First-principles data

With RPBE, we obtain for Rh2NiCu2Al5 in C2/m (+1.6% [010] uniaxial strain) a mean atomic volume of 14.6 Å³ per atom.
With r2SCAN, we obtain for Cd4MnS5 in R3m (under biaxial strain of -3% in the (0001) plane) a total magnetic moment per atom of 0.50 μ_B/atom.
Calculations on CdMnSeTe in Cm (under uniaxial strain of +1.5% in the [100] direction, other dimensions fixed) with PBEsol yield a mean distance to the closest neighbouring atom of 2.568 angstrom, a shortest Cd nearest-neighbour distance of 2.658 angstrom and a first-shell Cd bond distance (max.) of 2.818 angstrom.
Calculations on Pb2MgMoO6 in I4/m (-2% biaxial strain in the (001) plane) with LDA yield a mean atomic volume of 12.0 Å³ per atom.
With PET-OMAD-S+D3(BJ) (machine-learned potential), we obtain for Si2GeO6 in C222 (under biaxial strain of -1% in the (001) plane) a mean atomic volume of 14.4 Å³ per atom.
Calculations on MgMn2Te3 in P-3m1 with HSEsol yield a total magnetic moment per atom of 0.00 μ_B/atom.
Calculations on Cs3TaNb2O9 in Cm (cell parameters taken from Rb3TaNb2O9) with LDA (remark: doubtful) yield a hole effective mass mh* harmonically averaged over directions of 1.176 m_e.
Calculations on Cd6S3Se2Te in P31m (-1.5% [1-100] uniaxial strain) with PBE yield a calculated Eg of 0.45 eV.
With PBEsol, we obtain for HfSnS4 in Cmmm (under biaxial strain of +0.75% in the (001) plane) a mean density of states in a window of roughly ±0.2 eV centred on EF of 0.066 states/eV per atom, an energy difference ΔE with respect to the unstrained lattice of 0.887 meV per atom and an average in-plane normal stress (+ tensile, − compressive) of 0.927 GPa.
Calculations on SnMgGe2N4 in Cm with PBEsol yield a calculated density of 5.364 g/cc, a mean distance to the closest neighbouring atom of 1.909 angstrom, a cell parameter a of 8.929 angstrom, a lattice parameter b of 5.576 angstrom, a lattice parameter c of 5.118 angstrom and an angle between the a and c axes of the conventional cell of 123.2 deg.
With LDA, we obtain for ordered In0.5Ga0.5N in P3m1 a mean atomic volume of 13.2 Å³ per atom.
With PBEsol, we obtain for KTaO3 in Pm-3m (+0.8% biaxial strain in the (001) plane) a calculated density of 6.914 g/cc, a mean distance to the closest neighbouring atom of 2.166 angstrom, a shortest O nearest-neighbour distance of 1.990 angstrom, a first-shell O bond distance (max.) of 2.011 angstrom and an out-of-plane strain ε⊥ for the (001) orientation of -0.269 %. Measurements on unstrained KTaO3 (cubic, Pm-3m) find a density of 7.015 g/cm³ (single crystal).
With PBE+D3(BJ), we obtain for InS (indium(II) sulfide) in P63/mmc an E_form of -0.60 eV per atom. Measurements on InS (Pnnm) find a formation enthalpy of -138.1 kJ/mol (298.15 K).
With PET-OMAD-S (machine-learned potential), we obtain for In2CS in P3m1 an incompressibility of 69 GPa.
With PBEsol, we obtain for In7PAs6 in R3 (under biaxial strain of -1.5% in the (11-20) plane) a lattice parameter c of 10.33 angstrom, a calculated density of 5.584 g/cc, a mean distance to the closest neighbouring atom of 2.587 angstrom, a shortest In nearest-neighbour distance of 2.538 angstrom, a first-shell In bond distance (max.) of 2.631 angstrom and an out-of-plane strain ε⊥ for the (11-20) orientation of 1.210 %.
With PBE, we obtain for ordered Mg0.5Zn0.5HfO3 in R3 a calculated lowest direct bandgap of 4.407 eV.
With PBE, we obtain for NbMoCN in R3m (-3% biaxial strain in the (0001) plane) an out-of-plane strain ε⊥ for the (0001) orientation of 2.886 %.
Calculations on CdCl2 (cadmium dichloride) in P-4m2 with PET-OMAD-S+D3(BJ) (machine-learned potential) yield an E_form of -1.07 eV per atom. In experiments on CdCl2 (trigonal, R-3m), the formation enthalpy is -392 kJ/mol.
Calculations on BaMoP2O8 in C2/m (-2% [001] uniaxial strain) with PBEsol yield a cell parameter a of 8.423 angstrom, a lattice parameter b of 5.304 angstrom, a lattice parameter c of 7.612 angstrom, a calculated density of 4.142 g/cc, a mean distance to the closest neighbouring atom of 1.677 angstrom and a shortest Ba nearest-neighbour distance of 2.759 angstrom. As measured, BaMoP2O8 (C2/m) has a = 8.211, b = 5.276, c = 7.816 Å (diffraction structure refinement, on the paper's own axes).
With PBEsol, we obtain for ordered Ba0.5Sr0.5MoO3 in P4/mmm (under biaxial strain of -1% in the (110) plane) a mean atomic volume of 12.5 Å³ per atom.
With r2SCAN, we obtain for SnO2 in P6222 a calculated lowest direct bandgap of 2.646 eV. Experimentally, SnO2 (P42/mnm) has a band gap of 3.5 eV (n-type electrode).
Calculations on CaCl2 (calcium dichloride) in Fm-3m with SevenNet-0 (machine-learned potential) yield a mean atomic volume of 25.7 Å³ per atom. As measured, CaCl2 (Pnnm) has a volume of 28.09 Å³/atom (diffraction).
Calculations on 2H-copper aluminum dioxide in P63/mmc (at p = 12 GPa) with PBE yield a mean electronic dielectric constant ε∞ of 5.851. Experiment gives CuAlO2 (R-3m) at ambient pressure an electronic permittivity of 5.1 (single crystal, in the basal plane, fit to refractive-index dispersion from interference fringes).
With MACE-MPA-0 (machine-learned potential), we obtain for PbSi4 in I-4m2 an elastic constant C44 of 28.50 GPa.